{"compound": "MgZnO₂", "space_group": "Pna2₁", "method": "HSE06 hybrid DFT", "theoretical VBM–CBM gap [eV]": 3.89, "measured": "MgZnO2 (alloy, P63mc): band gap 4.5 eV (film)"}